Calculated properties

Crystal & Symmetry & Case & Functional & Remark & Result & experimental value \\
\hline
YTlSeTe & P-6m2 & - & r2SCAN+rVV10 & - & volume 31.3 Å^3/atom & - \\
cassiterite (tin dioxide) & - & biaxially strained by +1.5% in the (100) plane & MACE-MPA-0 (machine-learned potential) & - & strain-induced change in total energy 4.349 meV per atom; direction-averaged in-plane stress σ$_{ip}$ (positive for tension) 3.688 GPa & - \\
AlB2-type hafnium diboride & P6/mmm & +2% [1-100] uniaxial strain & MACE-MPA-0 (machine-learned potential) & - & strain-induced change in total energy 6.126 meV per atom; uniaxial stress (tension positive) 9.789 GPa & - \\
FeAu$_3$Cu & C2/c & - & GGA-PBEsol & - & volume 15.0 Å^3/atom & - \\
C$_4$H$_7$I$_2$NS$_2$ & Cc & +2.4% [010] uniaxial strain, lateral dimensions fixed & HSE06 & - & calculated energy band gap 3.18 eV & - \\
palmierite-type strontium orthovanadate & - & -1.5% [1-100] uniaxial strain & MACE-MPA-0 (machine-learned potential) & - & volume 14.6 Å^3/atom & unstrained Sr3V2O8 (R-3m): volume = 14.10 Å³/atom (diffraction) \\
H$_4$Hg$_2$As$_2$BrCl & Pmm2 & - & r2SCAN+D3(BJ) & doubtful & m$_h$* (harmonic average over directions) 0.761 mₑ & - \\
Ba$_2$Cu$_4$Zn$_3$Ga & P-4m2 & - & SevenNet-0 (machine-learned potential) & - & volume 20.9 Å^3/atom & - \\